r²SCAN predicts that tetragonal Y2CoNi4Si3 [P-4m2] (at a pressure of 6 GPa) has a V/N of 14.2 Å3/atom. HSE06 predicts that Mo2Al3 [I4/mmm] (at 3 GPa) has a density of states within about 0.2 eV of the Fermi energy of 0.308 states/eV per atom. LDA gives tetragonal vanadium(IV) sulfide [P42/mnm] (under +1.12% shear between [001] and [110]) a density of states within about 0.2 eV of the Fermi energy of 0.869 states/eV per atom. r²SCAN gives VCrPt6 [P4/mmm] a density of states within about 0.2 eV of the Fermi energy of 0.934 states/eV per atom, a spin polarisation near the Fermi level of 44.87 % and a maximum site-projected spin moment of 3.366 Bohr magnetons. PBEsol gives tetragonal Lu2MoO6 [I-42m] an elastic stiffness constant C33 of 229.2 GPa, an elastic stiffness constant C44 of 38.48 GPa, a Hill-averaged Poisson ratio of 0.354, an isotropic aggregate VP of 5.207 km/s, a transverse elastic wave velocity in the polycrystal of 2.476 km/s and a Debye temperature from elastic wave velocities of 349.1 K. HSE06 gives triclinic CuFeBr2I2 [P1] ((010) biaxial strain, ε = +1%) (remark: doubtful) a me* of 7.55 m₀. r²SCAN predicts that orthorhombic Rh5Al3 [Cmmm] ((001) biaxial strain, ε = +1%) has a longest Al–neighbour distance in the first coordination sphere of 3.240 Å and a lattice strain perpendicular to the (001) planes of -0.909 %. HSE06 gives tetragonal neptunium [P4/nmm] a density of states within about 0.2 eV of the Fermi energy of 1.001 states/eV per atom. r²SCAN+rVV10 gives trigonal Sc2Se [P-3m1] a V/N of 22.6 Å3/atom. HSE06 predicts that SrMg3PbN4 [P-1] (P1 order with 27% unlike pairs) (remark: doubtful: a label or description may not fit the structure that was computed) has a calculated energy gap of 1.55 eV. r²SCAN gives monoclinic Ta9Ir [C2/m] a density of states within about 0.2 eV of the Fermi energy of 0.880 states/eV per atom. Experimentally, AgF2 (Pbca) has a volume of 13.59 Å³/atom (diffraction). r²SCAN+D3(BJ) gives AgF2 [Immm] a V/N of 13.7 Å3/atom. HSE06 predicts that high-temperature cubic Ni3Sn has a density of states within about 0.2 eV of the Fermi energy of 0.426 states/eV per atom and a ⟨vF⟩ of 7.785 10⁵ m/s. r²SCAN+D3(BJ)+SOC predicts that hexagonal VW3Se6Te2 [P-6m2] (remark: doubtful: the average over energy may be far from the value at the Fermi level itself, and can even change the other way) has a density of states within about 0.4 eV of the Fermi energy of 0.128 states/eV per atom. r²SCAN gives YAu4Ag2 [I4/mmm] (+1% biaxial strain in the (001) plane) a density of states within about 0.2 eV of the Fermi energy of 0.473 states/eV per atom, an elastic strain energy of 1.737 meV atom⁻¹ and an avg. in-plane stress (+ = tension) of 1.583 GPa. PBEsol gives rhombohedral ordered In0.2Al0.8As0.8Sb0.2 [R3m] ((0001) biaxial strain, ε = -1%) a calculated energy gap of 0.50 eV. PBEsol gives orthorhombic ordered Cs2AgP0.5As0.5 [Amm2] ((100) biaxial strain, ε = -0.8%) (remark: doubtful) a me* of 0.36 m₀. In experiments on C2H5N3O3 (Cc), the volume is 8.42 Å³/atom (77 K, diffraction). rVV10 predicts that C2H5N3O3 [Cc] has a V/N of 8.3 Å3/atom. PBEsol gives tetragonal Ir5CoAl4 [P4/mmm] ((001) biaxial strain, ε = -1%) a net spin moment of 0.28 Bohr magnetons per atom. PBEsol gives rhombohedral In4Al3P4As3 [R3m] (at a pressure of 1.5 GPa) a me* of 0.09 m₀. rev-vdW-DF2 predicts that tetragonal ZrNbPt2Pd4 [P4/mmm] has a calculated energy gap of 0.00 eV. PET-OMat-S (machine-learned potential) predicts that tetragonal MnFe5Co2 [I4/mmm] has a VRH shear modulus G of 88.30 GPa, a polycrystalline Young's modulus (Hill) of 227.8 GPa, an elastic stiffness constant C11 of 270.1 GPa, an elastic stiffness constant C12 of 136.3 GPa, an elastic stiffness constant C13 of 137.1 GPa and an elastic stiffness constant C33 of 264.4 GPa. rVV10 gives triclinic C6H6Ga2F2O4 [P-1] a calculated direct band gap of 3.520 eV. rVV10 predicts that monoclinic C2H8MgN2O4S2 [P21/c] (at a pressure of 2 GPa) has a me* of 0.76 m₀.